crystal  space group  case  theory  remark  result  expt.
LiScSeTe  P3m1  -  HSE  -  computed energy band gap 1.86 eV  -
tetragonal Li$_{5}$PS  P4/mmm, #123  -  rev-vdW-DF2  -  lowest zone-center optical phonon frequency (negative if imaginary) 167.8 1/cm  -
trigonal In$_{4}$Al$_{2}$As$_{3}$P$_{3}$  P3m1, #156  -  GGA-PBEsol  -  lowest zone-center optical phonon frequency (negative if imaginary) 32.24 1/cm  -
rhombohedral rubidium yttrium chloride (Rb$_{3}$YCl$_{6}$)  R$\bar{3}$, #148  at the lattice parameters of Rb$_{3}$YBr$_{6}$  PET-MAD-S 1.6 (machine-learned potential)  -  lowest zone-center optical phonon frequency (negative if imaginary) 49.33 1/cm  -
tetragonal ordered RhCo$_{2}$Al$_{0.5}$Ga$_{2.5}$  I4/mmm, #139  -  HSE  doubtful  volume 12.7 Å3/atom  -
tetragonal lanthanum germanide (La$_{3}$Ge)  I4/mmm, #139  -  PET-OMAD-S (machine-learned potential)  -  lowest zone-center optical phonon frequency (negative if imaginary) 36.78 1/cm  -
hexagonal tungsten titanium carbide (W$_{4}$TiC$_{5}$)  P$\bar{6}$m2, #187  -  HSE  -  computed energy band gap 0.00 eV  -
tetragonal zinc gallium hafnium nitride (ZnGa$_{2}$HfN$_{4}$)  I$\bar{4}$2m, #121  -  DD-r²SCANH+SOC  -  computed energy band gap 3.81 eV  -
trigonal antimony sulfochloride (SbSCl)  P3m1, #156  -  RPA@r²SCAN  doubtful: it includes the strain energy of another functional's geometry  formation energy from the elements -0.55 eV atom⁻¹  -
trigonal ordered InP$_{0.75}$As$_{0.25}$  P3m1, #156  -  HSE  -  formation energy from the elements -0.33 eV atom⁻¹  -
rhombohedral perovskite lanthanum aluminum oxide  -  shear strain of +2.25% between the [1$\bar{1}$00] and [11$\bar{2}$0] directions  GW (G0W0@HSE06)  -  computed energy band gap 5.39 eV  unstrained LaAlO3 (R-3c): band gap 5.6 eV (single crystal, optical measurement)
Pd3Cu2In  P-6m2  -  HSE03  -  N(E) within ~0.2 eV of E$_{F}$ 0.707 states/eV per atom  -
monoclinic RuHCl$_{6}$  C2/m, #12  at 2 GPa  LDA  -  magnetic moment 0.00 μB/atom  -
SnGe4C  I-4m2  -0.75% biaxial strain in the (001) plane  r²SCAN  -  unit cell dimension a 3.817 Å; unit-cell edge length c 16.84 Å; crystallographic density D$_{x}$ 5.704 g/cm3; ⟨d$_{NN}$⟩ 2.316 Å; shortest C–neighbor distance in the first coordination shell 2.178 Å; maximum first-shell bond length around carbon 2.178 Å  -
monoclinic PbGe$_{2}$Cl$_{6}$  C2/m, #12  -  r²SCAN  -  volume 34.7 Å3/atom  -
Al5N2P3  R3m  -  HSE  -  computed lowest direct band-gap energy E$_{dir}$ 0.748 eV  -